α-Sr3P2O8 (No. 166) | GGA-PBEsol | computed largest energy gap near the Fermi level 5.540 eV | computed HOMO-LUMO gap 5.540 eV
NaLiS (F-43m) | GGA-PBE | cell volume per atom 20.0 Å3/atom
InScN2 (No. 2), neutral vacant Sc site (VSc) (site 1 of 2), simulation box of 24 atoms | HSE | computed largest energy gap near the Fermi level 0.980 eV | computed HOMO-LUMO gap 0.000 eV | total magnetic moment per cell 2.999 μB | maximum site-projected spin moment 0.356 μB
TiNbO4 (No. 119), (100)-oriented surface, slab thickness = 3.9 Å | revPBE (remark: doubtful: it includes the strain energy of another functional's geometry) | specific surface energy 0.43 J m-2
zinc-blende AlP, (110)-oriented surface, slab thickness = 5.8 Å | PBE0@PBE | ionization potential 6.42 eV
CoMoTa2 (No. 225), (110)-oriented surface, slab thickness = 6.7 Å | GGA-PBE | N(E) within ~0.2 eV of EF 1.003 states/eV per atom | spin polarisation in the vicinity of the Fermi level -0.89 % | maximum site-projected spin moment 1.113 μB
AlPtMo6 (No. 200), Zn substitutional on Al (ZnAl), 1 in every 4 substituted | optB86b-vdW (remark: doubtful: it includes the strain energy of another functional's geometry) | substitution energy 1.02 eV
GaAl5As4Sb2 (No. 8) | GGA-PBE | bulk modulus B0 59 GPa
In2SeS (R3m), sheet, 2 layers | HSE | ionization potential 6.21 eV
Ag3Sn, (100) film, about 7 Å thick, with Au for the outermost Ag | GGA-PBEsol (remark: doubtful) | N(E) within ~0.2 eV of EF 0.373 states/eV per atom
NbTaLi2O6 (No. 146), neutral Li antisite on the Ta site (LiTa), simulation box of 40 atoms | GGA-PBEsol | computed largest energy gap near the Fermi level 3.377 eV | computed HOMO-LUMO gap 0.000 eV
niccolite (NiAs), (10-10)-oriented surface, slab thickness = 12.7 Å | GGA-PBEsol | vacuum work function 4.76 eV
NiO (No. 166) | PBEsol+U | maximum site-projected spin moment 1.629 μB; vs measured: ordered moment 2 μB (rhombohedral, for Ni, neutron diffraction)
InAlAsSb (P3m1), (11-20) surface, 4.3 Å film | GGA-PBE | computed Eg^dir 1.666 eV
cubic ZnTe, (110)-oriented surface, slab thickness = 10.7 Å | GGA-PBE | ionization potential 5.11 eV; vs measured: ionisation energy 5.76 eV ((110) face)
chalcopyrite GaCuS2, (110)-oriented surface, slab thickness = 7.5 Å | GGA-PBE | ionization potential 5.33 eV
MoW3S6Te2 (No. 6) | PET-OMat-S+D3(BJ) (machine-learned potential) | formation energy from the elements -0.73 eV/atom
W2CuLi2O8 (No. 2) | GGA-PBE | maximum site-projected spin moment 0.606 μB; vs measured: ordered moment 0.65 μB (for Cu, at 1.5 K, by neutron diffraction, on a polycrystal)
MgZn4O5 (Cm) | GGA-PBEsol | hole effective mass (harmonic mean over directions) 0.564 m_0
Nb3VN4 (P-6m2) | GGA-PBE | formation energy from the elements -1.13 eV/atom
HfOS (No. 198), (001)-oriented surface, slab thickness = 8.5 Å | PW91 | CBM depth below vacuum 2.95 eV
Ni2LuB2C (No. 139), (100)-oriented surface, slab thickness = 6.8 Å | GGA-PBEsol | vacuum work function 4.08 eV
Al2CoMn (No. 123), (110)-oriented surface, slab thickness = 5.9 Å | PET-OMat-S (machine-learned potential) | specific surface energy 1.90 J m-2
TaN (P-62m), (10-10) surface, 6.0 Å film | r²SCAN (remark: doubtful: it includes the strain energy of another functional's geometry) | specific surface energy 3.52 J m-2